Q: What does r2SCAN+D3(BJ) give for NbMoReWS8 (space group Pmm2) (+2% biaxial strain in the (010) plane)?
A: The lattice constant a is 3.301 angstrom, the b-axis lattice constant is 11.94 angstrom, the cell length c is 5.659 angstrom, the density ρ is 6.072 g/cm^3, the average nearest-neighbour interatomic distance is 2.415 angstrom and the shortest bond length from W to its first coordination sphere is 2.426 angstrom.

Task: estimate the DFT (PBEsol) result for Al1 Mo2 Re2 Zn1 (space group Cm) (under biaxial strain of +3.6% in the (100) plane).
Answer: lattice constant a 9.179 angstrom, b-axis lattice constant 3.238 angstrom, cell length c 6.500 angstrom, density ρ 12.08 g/cm^3, average nearest-neighbour interatomic distance 2.660 angstrom and shortest bond length from Zn to its first coordination sphere 2.712 angstrom

Q: What does DFT (PBE) give for Co1 Ni1 Si2 (space group Pmn21)?
A: The lattice constant a is 3.159 angstrom, the b-axis lattice constant is 5.222 angstrom, the cell length c is 5.800 angstrom, the density ρ is 6.032 g/cm^3, the average nearest-neighbour interatomic distance is 2.278 angstrom and the shortest bond length from Co to its first coordination sphere is 2.292 angstrom.

In the lab, unstrained K2CaC2O6 (bütschliite, R-3m) shows a density of 2.61 g/cm³ (X-ray density). In the lab, unstrained K2CaC2O6 (R-3m) shows a = 5.387, c = 18.16 Å (diffraction).
Q: What does r2SCAN meta-GGA give for buetschliite (K2CaC2O6) (under biaxial strain of -1.5% in the (0001) plane)?
A: The lattice constant a is 5.315 angstrom, the cell length c is 18.30 angstrom, the density ρ is 2.651 g/cm^3, the average nearest-neighbour interatomic distance is 1.659 angstrom, the shortest bond length from K to its first coordination sphere is 2.802 angstrom and the longest K–neighbour distance in the first coordination sphere is 2.903 angstrom.

As measured, Tl2O3 (amorphous) has a density of 9.65 g/cm³ (294 K).
Task: estimate the DFT (PBE) result for corundum-type thallic oxide.
Answer: lattice constant a 5.861 angstrom, cell length c 15.19 angstrom, density ρ 10.07 g/cm^3 and average nearest-neighbour interatomic distance 2.247 angstrom

Q: What does r2SCAN meta-GGA give for ordered Ti0.5Zr0.5Se2 (space group R-3m) (10 GPa)?
A: The lattice constant a is 4.809 angstrom, the cell length c is 34.31 angstrom, the density ρ is 6.595 g/cm^3, the average nearest-neighbour interatomic distance is 2.569 angstrom and the mean distance between the Se site and its first-shell neighbors is 2.967 angstrom.

Task: estimate the PBE+U result for Co17 Gd1 Sm1 (space group R3m).
Answer: lattice constant a 8.331 angstrom and cell length c 12.12 angstrom

Task: estimate the PBE+D3(BJ) result for Hf4SSe7 (space group Cm) (-2.4% biaxial strain in the (100) plane).
Answer: lattice constant a 25.15 angstrom, b-axis lattice constant 3.617 angstrom, cell length c 6.248 angstrom, density ρ 7.833 g/cm^3, average nearest-neighbour interatomic distance 2.618 angstrom and shortest bond length from Se to its first coordination sphere 2.645 angstrom

Task: estimate the r2SCAN meta-GGA result for Ba3 O9 Pb1 Ti2 (space group P4mm) (15 GPa).
Answer: lattice constant a 3.999 angstrom, cell length c 11.94 angstrom, density ρ 7.466 g/cm^3, average nearest-neighbour interatomic distance 2.121 angstrom and average distance from the Pb site to its 6 nearest neighbors 2.052 angstrom

Task: estimate the r2SCAN meta-GGA result for Cu4 Sc1 Y3 (space group Im-3m) (under biaxial strain of -1% in the (111) plane).
Answer: lattice constant a 6.793 angstrom, density ρ 5.995 g/cm^3, average nearest-neighbour interatomic distance 2.930 angstrom, shortest bond length from Sc to its first coordination sphere 2.930 angstrom, longest Sc–neighbour distance in the first coordination sphere 2.978 angstrom and relative change in the (111) interplanar spacing 0.831 %

Task: estimate the DFT (PBEsol) result for Al2 N1 P1 (space group P3m1) (under biaxial strain of +1% in the (0001) plane).
Answer: lattice constant a 3.494 angstrom, cell length c 5.736 angstrom, density ρ 2.709 g/cm^3, average nearest-neighbour interatomic distance 2.031 angstrom, shortest bond length from P to its first coordination sphere 2.255 angstrom and longest P–neighbour distance in the first coordination sphere 2.362 angstrom

As measured, K2Te (antifluorite, Fm-3m) at ambient pressure has a = 8.168 Å. As measured, K2Te (fluorite, Fm-3m) at ambient pressure has a density of 2.52 g/cm³ (pycnometric).
Q: What does r2SCAN meta-GGA give for K2Te (potassium telluride) (space group Fm-3m) (3 GPa)?
A: The lattice constant a is 7.787 angstrom, the density ρ is 2.895 g/cm^3, the average nearest-neighbour interatomic distance is 3.372 angstrom, the shortest bond length from K to its first coordination sphere is 3.372 angstrom, the longest K–neighbour distance in the first coordination sphere is 3.372 angstrom and the relative volume change is -13.95 %.